HSE06 run on Cs4(O2)6Cl (Im-3) finished: size of the largest magnetic moment inside any oxygen atomic sphere = 0.16 Bohr magnetons
r²SCAN run on PuRb6O6 (No. 148) finished: shortest Pu–O bond length = 2.10 angstrom, shortest Rb–O bond length = 2.73 angstrom
r2SCAN+U shifted to the HSE06 gap run on Ca5Y7Al16Cr2Si2O48 (P1) finished: RI (long-wavelength limit) = 1.92, optical dielectric constant = 3.67, index of refraction at 589 nm = 1.99, optical anisotropy Δn in the long-wavelength limit = 0.061, refractive-index anisotropy at 589 nm = 0.331, direct absorption onset at α = 1 μm⁻¹ = 1.66 eV
r²SCAN run on Na4CeO4 (C2/m) finished: Ce-site Vzz = 15.3 ×10²¹ V/m², asymmetry parameter η of the Ce EFG tensor = 0.18
r²SCAN run on Ir4Cu3CaO12 (No. 204) (remark: metallic, and in good metals electrons carry most of the heat) finished: bulk modulus divided by modulus of rigidity = 3.13, longitudinal sound velocity = 6.02 km s⁻¹, vt = 2.85 km s⁻¹, mean sound speed = 3.21 km s⁻¹, TD = 438 K, κL,min = 1.4 W/m·K
r2SCAN+rVV10 run on Pu2YK3S6 (No. 12) finished: formation enthalpy = -2.1 eV/atom
r2SCAN+rVV10 run on Bi3CsSe5 (No. 62) finished: avg. Bader charge (Cs) = 0.81 e, avg. Bader charge (Bi) = 1.14 e, avg. Bader charge (Se) = -0.84 e
r²SCAN run on Sc5Pt4Zn (P4/mmm) finished: C11 = 188 GPa, C12 = 125 GPa, C13 = 96.6 GPa, C33 = 180 GPa, C44 = 55.3 GPa, C66 = 63.8 GPa
r²SCAN run on V4Ti2Si3C3 (No. 15) finished: V/N = 12 Å³/atom
r²SCAN run on SmFe2Ga8 (Pbam) finished: formation enthalpy = -0.3 eV/atom
r2SCAN+rVV10 run on CuMnIn2Te4 (I-42m) finished: volume scaling exponent of the magnetic moment = 0.45, bulk modulus of elasticity = 40.2 GPa
r²SCAN run on V4ZrB2 (No. 65) finished: orbital-resolved DOS at EF for Zr 4d (eV⁻¹ per Zr atom) = 0.26, orbital-resolved DOS at EF for V 3d (eV⁻¹ per V atom) = 0.73, orbital-resolved DOS at EF for B 2p (eV⁻¹ per B atom) = 0.078
r²SCAN run on IrRhAs6 (No. 12) finished: V/N = 19 Å³/atom
r²SCAN run on Al2Ta3 (No. 213) finished: reflectance at a wavelength of 450 nm = 53 %, reflectance at a wavelength of 550 nm = 56 %, reflectance at a wavelength of 633 nm = 58 %, reflectance at a wavelength of 650 nm = 58 %
r²SCAN run on La4CO3 (No. 65) finished: avg. Bader charge (La) = 1.62 e, avg. Bader charge (C) = -2.06 e, avg. Bader charge (O) = -1.47 e
r²SCAN run on Dy2EuS4 (No. 62) finished: conduction-band effective mass = 0.65 mₑ
r2SCAN+rVV10 run on C22H16N2O2 (No. 2) finished: band gap pressure coefficient = -85.0 meV/GPa, computed derivative of the band gap with respect to ln V = 1.31 eV, computed volume deformation potential of the minimum direct band gap = 1.02 eV, bulk modulus of elasticity = 15.4 GPa
HSE06 run on Na2SbF6 (No. 136) finished: size of the largest magnetic moment inside any antimony atomic sphere = 0.18 Bohr magnetons
r2SCAN+rVV10 run on Ge4SeS3 (Pm) finished: m*h,a = 0.26 mₑ, b-axis hole mass mh,b = 0.32 mₑ, mh* along c = 5.2 mₑ
r2SCAN+rVV10 run on Sn3Cu2Cl8 (No. 12) finished: avg. Bader charge (Cu) = 0.65 e, avg. Bader charge (Sn) = 1.33 e, avg. Bader charge (Cl) = -0.66 e
r2SCAN shifted to the HSE06 gap run on RbScSe2O7 (No. 166) finished: direct absorption onset at α = 1 μm⁻¹ = 5.75 eV, computed blueshift of the absorption onset from the bandgap = 0.20 eV, direct absorption onset at α = 10 μm⁻¹ = 6.43 eV, 589 nm absorption coefficient due to k-conserving transitions = 0.00 per μm, ideal solar cell efficiency for a 0.5 μm thick absorber with direct absorption only = 0.0 %
r2SCAN+rVV10 run on BiDy2K3Te6 (No. 12) (remark: 4f levels left out) finished: computed band gap = 2.3 eV
r2SCAN shifted to the HSE06 gap run on PtAgLiF6 (No. 163) finished: ordinary refractive index at 589 nm = 1.81, refractive index nc at 589 nm = 1.84
r2SCAN+U run on NiTi2O2(PO4)2 (P21/c) finished: G-modulus = 63.3 GPa, elastic modulus (E) = 161 GPa, Poisson's ratio = 0.27, D_calc = 3.62 g/cc, bulk modulus of elasticity = 113 GPa, elastic anisotropy index Aᵁ = 0.33
r2SCAN+rVV10 run on PuRbGeS3 (No. 11) finished: Nv at 300 K = 7e+20 per cm³, separation of the two highest valence bands in the VBM spin channel = 0.00 eV, magnitude of the VBM offset between spin channels = 0.79 eV
r²SCAN run on Au3AgCu4 (No. 139) finished: ħω_p = 8.09 eV, r.m.s. Fermi speed = 11.4 ×10⁵ m/s, product of resistivity and mean free path = 8.85 ×10⁻¹⁶ Ω m²
r2SCAN+rVV10 run on Al3Bi5Cl12 (No. 167) finished: V/N = 30 Å³/atom; vs lab value: volume = 30.56 Å³/atom (diffraction)
r²SCAN run on Ga2Ru4FeSc (No. 123) finished: K0 = 208 GPa
r2SCAN+rVV10 run on GaKBr6 (No. 1) finished: V/N = 34 Å³/atom
r2SCAN+rVV10 run on C12H14N2O (No. 4) finished: electron effective mass mn* (density of states) = 6.3 mₑ, NC (300 K) = 4e+20 per cm³, energy difference between the first and second conduction bands = 0.00 eV, effective mass of holes = 18 mₑ, hole DOS mass mdh = 12 mₑ, Nv at 300 K = 1e+21 per cm³
r²SCAN run on Sr2Mo3As3 (P-6m2) finished: ratio of absorption cross-section to particle volume for a small sphere suspended in water at wavelengths of 400 to 700 nm = 8.5 μm²/μm³, ratio of absorption cross-section to particle volume for a small sphere suspended in water at wavelengths of 700 to 1350 nm = 2.5 μm²/μm³
r²SCAN run on Al2Mg2EuN4 (No. 8) finished: Eu-site Vzz = -3.69 ×10²¹ V/m², asymmetry parameter η of the Eu EFG tensor = 0.88, Eu NQCC (absolute value) = 80.6 MHz, highest-frequency Eu NQR line = 21.7 MHz